According to r2SCAN, hexagonal WO3 (P6_3) has a volume per atom of 14.9 Å^3/atom. As measured, WO3 (P21/c) has a volume of 13.22 Å³/atom (diffraction).
According to HSE06, triclinic Cu3NiO5 (P-1) has a magnetization M of 0.00 μ_B/atom.
At the r2SCAN level, PuNi3-type ThFe3 shows a shear modulus μ of 47 GPa and a Young's modulus of elasticity of 123 GPa.
According to r2SCAN, rhombohedral Ba3Ir2O9 (R-3m) has a mass per unit volume of 7.98 g/cm3, an E_hull (compound itself excluded from the hull) of 10 meV per atom and an atomisation energy per atom of 5.18 eV per atom.
At the r2SCAN+rVV10 level, monoclinic ThCu5Sb3 (P2_1/m) shows a volume per atom of 19.0 Å^3/atom.
According to r2SCAN+rVV10, monoclinic TiO2(CO2) (C2) has a formation energy per atom of -2.35 eV per atom.
According to r2SCAN+rVV10, Ba2OSe (Pmmn) has a bulk modulus of 47 GPa.
According to r2SCAN+rVV10, orthorhombic MoGeBi (Pnma) has a volume per atom of 21.2 Å^3/atom.
At the r2SCAN level, orthorhombic In3O5 (Cmcm) shows a formation energy per atom of -1.51 eV per atom.
At the r2SCAN+rVV10 level, rhombohedral LaMn2SnBi5 (R3m) shows a formation energy per atom of -0.20 eV per atom.
At the r2SCAN+U level, monoclinic V3(PO4)2 (C2/m) shows a mass per unit volume of 4.25 g/cm3 and an E_hull (compound itself excluded from the hull) of 20 meV per atom.
At the r2SCAN level, a tetragonal Ni12Al11Si(102) slab (P4/mmm) (non-spin-polarized) shows a specific surface energy of 1.92 J/m^2.